{"compound": "orthorhombic MnFe2CoNi8", "space_group": "Pmm2, orthorhombic", "system": "(010)-plane biaxial strain: +0.8%", "method": "MEAM (force field)", "cell volume per atom [A^3/atom]": 11.3}
{"compound": "monoclinic WTi3Si4", "space_group": "Pm, monoclinic", "method": "DFT-PBE", "cell volume per atom [A^3/atom]": 14.6}
{"compound": "trigonal W3NbSe5Te3", "space_group": "P3m1, trigonal", "method": "rev-vdW-DF2", "cell volume per atom [A^3/atom]": 22.7}
{"compound": "Cs2SnGeI6", "space_group": "P4/m", "method": "DFT-PBEsol", "cell volume per atom [A^3/atom]": 42.9}
{"compound": "orthorhombic TiTaSiGe", "space_group": "Pmm2, orthorhombic", "method": "PET-OMAD-S (machine-learned potential)", "cell volume per atom [A^3/atom]": 15.6}
{"compound": "Mo3CrB3", "space_group": "Cmcm", "method": "DFT-PBE", "cell volume per atom [A^3/atom]": 10.6}
{"compound": "orthorhombic SbNbS4", "space_group": "Cmmm, orthorhombic", "method": "PET-OMAD-S (machine-learned potential)", "cell volume per atom [A^3/atom]": 22.6}
{"compound": "monoclinic VMo3Te2S6", "space_group": "Pm, monoclinic", "method": "r2SCAN+D3(BJ)", "cell volume per atom [A^3/atom]": 19.9}
{"compound": "tetragonal MnCoNiF6", "space_group": "P42nm, tetragonal", "method": "PBE+U", "cell volume per atom [A^3/atom]": 12.4}
{"compound": "B2 AlIr", "space_group": "Pm-3m", "method": "DFT-PBEsol", "cell volume per atom [A^3/atom]": 13.4}
{"compound": "orthorhombic indium(III) phosphate", "space_group": "Pnma, orthorhombic", "method": "DFT-PBEsol", "cell volume per atom [A^3/atom]": 12.5, "experimental value": "InPO4 (Cmcm): volume = 11.75 Å³/atom (diffraction)"}
{"compound": "8H-SiC", "space_group": "P63mc", "system": "-1% uniaxial strain along [1-100]", "method": "PET-OMAD-S (machine-learned potential)", "cell volume per atom [A^3/atom]": 10.3, "experimental value": "unstrained SiC (8-layer polytype, P63mc): volume = 10.34 Å³/atom (diffraction)"}
{"compound": "orthorhombic ZrTi2Zn2Sn2", "space_group": "Fmmm, orthorhombic", "system": "(010)-plane biaxial strain: -1%", "method": "DFT-PBE", "cell volume per atom [A^3/atom]": 18.4}
{"compound": "Zn3STe2", "space_group": "Cm", "system": "+3% biaxial strain in the (010) plane", "method": "DFT-PBE", "cell volume per atom [A^3/atom]": 27.1}
{"compound": "orthorhombic TaV3O8", "space_group": "Amm2, orthorhombic", "system": "uniaxial strain ∥ [010]: -1%", "method": "MACE-MPA-0 (machine-learned potential)", "cell volume per atom [A^3/atom]": 13.1}
{"compound": "orthorhombic ordered Mg0.4Zn0.6O", "space_group": "Imm2, orthorhombic", "method": "DFT (r2SCAN)", "cell volume per atom [A^3/atom]": 11.8}
{"compound": "MoWS4", "space_group": "Cm", "method": "optB88-vdW", "cell volume per atom [A^3/atom]": 18.2}
{"compound": "wurtzite AlP", "space_group": "P63mc", "method": "DFT-PBE", "cell volume per atom [A^3/atom]": 20.9}
{"compound": "orthorhombic tantala", "space_group": "Pmmn, orthorhombic", "method": "DFT (LDA)", "cell volume per atom [A^3/atom]": 13.5, "experimental value": "Ta2O5 (Pmmm): volume = 12.73 Å³/atom (diffraction)"}
{"compound": "rhombohedral CrPC", "space_group": "R-3m, rhombohedral", "method": "vdW-DF-cx", "cell volume per atom [A^3/atom]": 10.8}
{"compound": "pyrochlore Y2Mn2O7", "system": "magnetic moments reversed on every other (001) plane", "method": "DFT-PBEsol", "cell volume per atom [A^3/atom]": 10.9, "experimental value": "Y2Mn2O7 (Fd-3m): volume = 11.06 Å³/atom (298 K, diffraction)"}
{"compound": "trigonal ordered Ge0.5Si0.5O2", "space_group": "P321, trigonal", "system": "(0001)-plane biaxial strain: +2%", "method": "rigid-ion Morse (force field)", "cell volume per atom [A^3/atom]": 18.7}
{"compound": "rhombohedral ordered AgTa0.5Nb0.5O3", "space_group": "R3, rhombohedral", "system": "(0001)-plane biaxial strain: +2%", "method": "MACE-MPA-0 (machine-learned potential)", "cell volume per atom [A^3/atom]": 13.0}
{"compound": "trigonal ScCu2InO4", "space_group": "P-3m1, trigonal", "system": "uniaxial strain ∥ [1-100]: -2%", "method": "DFT-PBE", "cell volume per atom [A^3/atom]": 13.5}